According to PBEsol, TiZr2GeO8 (Imm2) has an average volume per atom of 11 Å³/atom.
According to r²SCAN0, In2Gd2Se5S (Cm) has a calculated E_g of 1.9 eV.
According to MS2, W3Te4 (P63/m) has a D(E) averaged from about 0.4 eV below to about 0.4 eV above E_F of 0.542 states/eV per atom.
At the r2SCAN level, Cu2MgSiSe4 (I-42m) shows a lowest ω_opt(Γ) (< 0 if imaginary) of 62.20 cm-1.
According to r2SCAN, Mg4SO3 (Amm2) has an ε_s of 7.
According to r2SCAN, AuSc2O2 (I4/mmm) has an electron-phonon resistivity at 300 K of 26 μΩ·cm.
At the r²SCAN+D3(BJ) level, ScYRb2S4 (P-3m1) shows a hole effective mass (harmonic mean over directions) of 0.675 m_e.
According to PBEsol+SOC, AuPdLaCa (Amm2) (remark: doubtful: it includes the strain energy of another functional's geometry) has a formation energy per atom of -0.8 eV/atom.
According to r2SCAN, Zr4CN (Cmmm) has an average volume per atom of 17 Å³/atom.
At the vdW-DF-C09 level, RhCu2 (P-3m1) shows a lowest ω_opt(Γ) (< 0 if imaginary) of 96.48 cm-1.
According to MACE-MPA-0+D3(BJ) (machine-learned potential), CoAsO4 (C2/m) (at 2 GPa) has a lowest ω_opt(Γ) (< 0 if imaginary) of 190.6 cm-1.
At the LDA level, Y2C electride (R-3m) (-0.8% biaxial strain in the (0001) plane) shows a D(E) averaged from about 0.2 eV below to about 0.2 eV above E_F of 0.905 states/eV per atom, an avg. Fermi velocity v_F of 2.464 10⁵ m/s, an elastic strain energy of 1.582 meV atom⁻¹ and an average in-plane stress (σ_xx + σ_yy)/2 (tensile > 0) of -1.587 GPa.
At the HSE06 level, Mo5Nb (Cmmm) shows a D(E) averaged from about 0.2 eV below to about 0.2 eV above E_F of 0.429 states/eV per atom, a Hill-averaged shear modulus G_H of 132.0 GPa, a Hill Young's modulus E_H of 340.5 GPa, a Poisson's ratio from the Hill-averaged bulk and shear moduli of 0.290, a v_L (polycrystal) of 6.661 km s⁻¹ and a transverse sound velocity v_t of the polycrystalline aggregate of 3.623 km s⁻¹.
At the PBEsol level, Na2SiSeO6 (R3) shows a lowest ω_opt(Γ) (< 0 if imaginary) of 196.9 cm-1, an orientationally averaged electronic relative permittivity ε_r,∞ of 3.311, a directionally averaged long-wavelength refractive index of 1.819 and a signed birefringence (n_ε − n_ω) of -0.249.
According to LDA, WTaCN (Pm) has a D(E) averaged from about 0.2 eV below to about 0.2 eV above E_F of 0.082 states/eV per atom.
At the LDA level, ZnSiN2 (zinc silicon nitride) (R-3m) (-0.5% strain applied along the [11-20] axis) shows an average volume per atom of 8 Å³/atom.
According to PBEsol, ZnCd2Se2Te (I-4m2) has a conduction-band effective mass of 0.05 m_e.
According to OFR2, InSnSb (F-43m) (on the lattice of AgSnSb) has a D(E) averaged from about 0.2 eV below to about 0.2 eV above E_F of 0.575 states/eV per atom and an avg. Fermi velocity v_F of 11.45 10⁵ m/s.
According to mTASK, BiInO3 (bismuth indate) (R3c) has a calculated E_g of 4.5 eV.
At the PBEsol level, GaAl2P3 (I-4m2) (+2.4% uniaxial strain along [001], other dimensions held) shows a calculated E_g of 1.4 eV.
Experimentally, AgAlTe2 (I-42d) at ambient pressure has a band gap of 2.35 eV. According to HSE06, chalcopyrite silver aluminum telluride (at 4 gigapascals) has a calculated E_g (direct) of 2.382 eV.
At the r2SCAN level, ordered AlAs0.75Sb0.25 (R3m) (lattice fixed to that of Ga4As3Sb) shows a calculated E_g (direct) of 1.272 eV.
At the PBEsol level, CdSiPBi (I2_12_12_1) (uniaxial strain ∥ [010]: +2.4%, transverse dimensions constant) shows a lowest ω_opt(Γ) (< 0 if imaginary) of 33.89 cm-1.
According to HSE06, BiAg3S4 (C2/m) (remark: doubtful: it includes the strain energy of another functional's geometry) has a formation energy per atom of -0.1 eV/atom.